{"formula": "NbMn", "sg": "R-3m", "xc": "PBE", "formation energy [eV per atom]": 0.28}
{"formula": "zinc-blende CdTe", "sg": "F-43m", "xc": "PET-MAD-S 1.6 (machine-learned potential)", "volume [Å³ per atom]": 35.2, "experiment": "volume 34.01 Å³/atom (diffraction)"}
{"formula": "Al5P2As3", "sg": "Imm2", "case": "(100) surface, 7.9 Å film", "xc": "PBE+D4", "remark": "doubtful: it includes the strain energy of another functional's geometry", "surface energy [J/m²]": 1.03}
{"formula": "body-centered tetragonal In", "case": "(1 1 0)-oriented surface, thickness t = 21.9 Å", "xc": "PBEsol", "remark": "doubtful: it includes the strain energy of another functional's geometry", "surface energy [J/m²]": 0.55, "experiment": "In (I4/mmm): mean surface energy 0.674 J/m² (high temperature, near melting point)"}
{"formula": "As1 Ga2 N1", "sg": "P3m1, No. 156", "case": "(11-20)-oriented surface, thickness t = 7.3 Å", "xc": "PBE", "mean distance to the nearest neighbour [Å]": 2.054, "distance between the film's outermost nuclei [Å]": 6.712, "shortest distance between two atoms [Å]": 1.883}
{"formula": "ilmenite-type ZnTiO3", "sg": "R-3", "xc": "HSEsol", "calculated band gap [eV]": 4.74, "experiment": "band gap 3.1 eV"}
{"formula": "C1 Ge4 Si4 Sn1", "sg": "Cm, No. 8", "case": "neutral Si on the Ge site (site 2 of 4), periodic cell with 30 atoms", "xc": "revTPSS", "density of states within about 0.4 eV of the Fermi level [states/eV per atom]": 0.109}
{"formula": "Cd1 I2", "case": "S on the I site in a sheet, in-plane strain εxx = εyy = +1%, 12.5% S", "xc": "r²SCAN", "calculated widest gap near the Fermi level [eV]": 2.112, "calculated gap between filled and empty levels [eV]": 0.528}
{"formula": "orthorhombic SnSe", "sg": "Pnma, No. 62", "case": "two-dimensional (2D) nanosheet, thickness 1 layer", "xc": "HSE06@PBE", "remark": "doubtful: the k-points may have missed a band edge, or a crossing of bands", "electron affinity [eV]": 3.14, "experiment": "SnSe (orthorhombic (GeS-type, Pnma)): electron affinity 4.03 eV ((100) face, photoemission plus optical absorption)"}
{"formula": "Ge1 O8 Si2 Sn1", "sg": "C2, No. 5", "xc": "RPBE", "remark": "doubtful: it includes the strain energy of another functional's geometry", "energy of mixing from SnSiO4 and GeSiO4 in the C2221 structure [meV/atom]": 1.266}
{"formula": "cubic CdS", "sg": "F-43m, No. 216", "case": "(1 1 0)-oriented surface, thickness t = 12.4 Å", "xc": "HSE06@PBE", "calculated band gap [eV]": 2.35, "experiment": "bulk CdS (sphalerite, F-43m): band gap 2.42 eV (298 K)"}
{"formula": "Hf1 N2 Zr1", "sg": "C2/m, No. 12", "case": "C on the N site (next to 3 Hf and 3 Zr), 6.25% C doping", "xc": "r²SCAN", "density of states within about 0.4 eV of the Fermi level [states/eV per atom]": 0.298}
{"formula": "GaAlS3", "sg": "C2/m", "case": "(001) surface, 6.9 Å film", "xc": "HSE06@PBE", "calculated band gap [eV]": 2.85}
{"formula": "InScO3", "sg": "R3c", "case": "(11-20) surface, 10.9 Å film", "xc": "HSE06", "electron affinity [eV]": 4.18}
{"formula": "Pb3 S2 Se1", "sg": "P-3m1, No. 164", "case": "(11-20)-oriented surface, thickness t = 8.6 Å", "xc": "HSE06", "calculated smallest direct gap [eV]": 2.022}
{"formula": "rutile-type MgF2", "case": "neutral Mg vacancy, 24-atom supercell at +1.5% equibiaxial strain parallel to (001), F-rich growth conditions", "xc": "PBE", "formation energy [eV]": 1.97}
{"formula": "Al3 Ga3 N1 P5", "sg": "Cm, No. 8", "case": "neutral Al on the Ga site (next to 2 N and 2 P), relative to the pure elements, supercell of 36 atoms", "xc": "PBEsol", "remark": "doubtful: it includes the strain energy of another functional's geometry", "formation energy [eV]": -0.85}
{"formula": "Hf1 Pt2 Se5 Te1", "sg": "Cm, No. 8", "case": "(0 1 0)-oriented surface, thickness t = 3.8 Å", "xc": "r²SCAN", "electron affinity [eV]": 4.99}
{"formula": "Al1 Ga1 N2", "sg": "P3m1, No. 156", "case": "(11-20)-oriented surface, thickness t = 4.7 Å", "xc": "PET-OMat-S (machine-learned potential)", "surface energy [J/m²]": 2.02}
{"formula": "Mo1 N2 Zr1", "sg": "P-6m2, No. 187", "case": "neutral H in an interstitial position, relative to the pure elements, supercell of 32 atoms", "xc": "LAK", "remark": "doubtful: it includes the strain energy of another functional's geometry", "formation energy [eV]": 0.47}
{"formula": "Ga1 In1 S1 Se1", "sg": "R3m, No. 160", "xc": "LDA", "calculated band gap [eV]": 0.50}
{"formula": "C1 Si3", "sg": "R3m, No. 160", "case": "(11-20)-oriented surface, thickness t = 4.9 Å", "xc": "MEAM (force field)", "surface energy [J/m²]": 1.92}
{"formula": "S3 Sb2", "sg": "C2/m, No. 12", "case": "two-dimensional (2D) nanosheet, thickness 1 layer", "xc": "HSE03", "calculated smallest direct gap [eV]": 1.776, "experiment": "bulk S3 Sb2 (Pnma): smallest direct gap 1.72 eV (single crystal, direct, optical absorption)"}
{"formula": "SnSiO4", "sg": "Cmmm", "case": "(010) surface, 9.7 Å film", "xc": "rev-vdW-DF2", "remark": "doubtful: it includes the strain energy of another functional's geometry", "surface energy [J/m²]": 1.52}
{"formula": "Hf1 Se2", "sg": "P63/mmc, No. 194", "xc": "PBE+D3(BJ)", "remark": "doubtful", "density of states within about 0.2 eV of the Fermi level [states/eV per atom]": 0.160}
{"formula": "C1 N1 Zr2", "sg": "P4/mmm, No. 123", "case": "(1 1 0)-oriented surface, thickness t = 6.9 Å", "xc": "r²SCAN", "work function [eV]": 2.79}
{"formula": "Ba3 Nb2 O9 Sr1", "sg": "P-3m1, No. 164", "xc": "PBEsol", "formation energy [eV per atom]": -3.00}
{"formula": "monoclinic AlGaO3", "sg": "C2/m, No. 12", "xc": "PBE", "shortest distance between two atoms [Å]": 1.813}
{"formula": "As1 In3 P2", "sg": "P-3m1, No. 164", "case": "neutral P vacancy, relative to the pure elements, supercell of 24 atoms", "xc": "PET-MAD-S 1.6 (machine-learned potential)", "formation energy [eV]": 0.21}
{"formula": "Lu1 Se2 Tl1", "sg": "R-3m, No. 166", "case": "neutral Cu in an interstitial position, periodic cell with 28 atoms", "xc": "optB88-vdW", "calculated widest gap near the Fermi level [eV]": 1.146, "calculated gap between filled and empty levels [eV]": 0.000}
{"formula": "HfZr2CN2", "sg": "I4mm", "case": "(110) surface, 6.9 Å film", "xc": "PBE", "mean distance to the nearest neighbour [Å]": 2.232, "distance between the film's outermost nuclei [Å]": 4.806, "shortest distance between two atoms [Å]": 2.149}
{"formula": "zinc-blende SiGe", "xc": "HSE06@PBE", "calculated band gap [eV]": 1.09, "experiment": "Si0.5Ge0.5 (alloy, amorphous): optical gap 1.43 eV (film, hydrogenated a-Si,Ge:H, about 50 at.% Ge, magnetron sputtered, Tauc plot)"}